DFT results

According to GGA-PBE, HfRu2IrO8 in C2/m has a volume of 11.3 Å³/atom.

According to GGA-PBE, Ta2NbCo9 in P-3m1 ((10-10) biaxial strain, ε = +2%) has a volume of 12.3 Å³/atom.

According to GGA-PBE, La2Ni5Si4 in Fmmm has a volume of 16.0 Å³/atom.

At the GGA-PBEsol level, corundum vanadium trioxide in R-3c shows a volume of 9.4 Å³/atom. When it is measured, the volume is 9.86 Å³/atom (diffraction).

At the GGA-PBE level, TiSi2O6 in C2 shows a volume of 15.4 Å³/atom.

At the PBE+D3(BJ) level, Sn2S2SeTe in P3m1 (uniaxial [0001] strain of -1.5%) shows a volume of 24.9 Å³/atom.

At the SevenNet-0 (machine-learned potential) level, Ca2ZrTaO6 in P4/mmm shows a volume of 13.8 Å³/atom.

According to PBE+D3(BJ), Mo2S3Te in Imm2 has a volume of 19.2 Å³/atom.

At the GGA-PBEsol level, Mo4Re in C2/m ((001) biaxial strain, ε = -0.5%) shows a volume of 15.1 Å³/atom.

At the SevenNet-0 (machine-learned potential) level, GaAlN2 in P3m1 shows a volume of 11.2 Å³/atom.

At the GGA-PBE level, Ga3AlAs4 in Pmm2 ((100) biaxial strain, ε = -2%) shows a volume of 23.2 Å³/atom.

At the PET-OMat-S (machine-learned potential) level, Zr5CO4 in R-3m (under 6 GPa pressure) shows a volume of 12.0 Å³/atom.

According to SevenNet-0 (machine-learned potential), Nd2O2S in P-3m1 has a volume of 18.8 Å³/atom. In experiments on it, the volume is 18.31 Å³/atom (diffraction).

At the SevenNet-0 (machine-learned potential) level, BaPbTi2O6 in P4/mmm ((001) biaxial strain, ε = -2.25%) shows a volume of 12.5 Å³/atom.

According to GGA-PBEsol, LiGaAsCl in I212121 ((010) biaxial strain, ε = -1%) has a volume of 21.9 Å³/atom.

According to PET-OMat-S (machine-learned potential), CdZnTe2 in R3m (under 2 GPa pressure) has a volume of 31.4 Å³/atom.

At the GGA-PBEsol level, TaNbGe4 in P2 shows a volume of 15.8 Å³/atom.

At the GGA-PBE level, MnGa in P213 shows a volume of 14.2 Å³/atom.

At the r2SCAN meta-GGA level, RuCo2NiSi8 in C2/m ((100) biaxial strain, ε = +2%) shows a volume of 13.5 Å³/atom.

According to DFT-LDA, B2NP in P-6m2 has a volume of 11.8 Å³/atom.

At the r2SCAN meta-GGA level, Mg4Te3S in Cm shows a volume of 30.6 Å³/atom.

According to GGA-PBE, MnP-type nickel monosilicide in Pnma has a volume of 12.2 Å³/atom. In the lab, it shows a volume of 12.15 Å³/atom (diffraction).

According to GFN1-xTB (tight binding), SnSi4Ge5 in Cm ((010) biaxial strain, ε = +3.6%) has a volume of 25.1 Å³/atom.

At the PBE+D3(BJ) level, Al2Te3 in P-3m1 (+2.4% uniaxial strain along [11-20]) shows a volume of 26.8 Å³/atom.

At the r2SCAN meta-GGA level, Ni3Cu3Sb2 in P-4m2 shows a volume of 13.4 Å³/atom.

According to rigid-ion Morse (force field), Sn3GeO8 in I-42m has a volume of 11.2 Å³/atom.

According to PBE+D3, indium metal in Im-3m has a volume of 27.0 Å³/atom. As measured, In (I4/mmm) has a volume of 26.14 Å³/atom (diffraction).

At the r²SCAN+rVV10 level, W2Se3S in Cm (+1.5% biaxial strain in the (100) plane) shows a volume of 20.5 Å³/atom.

According to SevenNet-l3i5 (machine-learned potential), HfZrV2Si4 in Pmm2 (under 10 GPa pressure) (remark: doubtful: it relaxed to a cell whose proportions differ from the given one's by over 8%) has a volume of 14.8 Å³/atom.

At the GGA-PBE level, CdZn2Se3 in Cm (Imm2 ordering) shows a volume of 25.5 Å³/atom.

According to DFT-LDA, rutile (titania) has a volume of 10.1 Å³/atom. In the lab, TiO2 (P42/mnm) shows a volume of 10.39 Å³/atom (diffraction).

According to r2SCAN meta-GGA, MgHg2SeTe2 in P3m1 has a volume of 32.8 Å³/atom.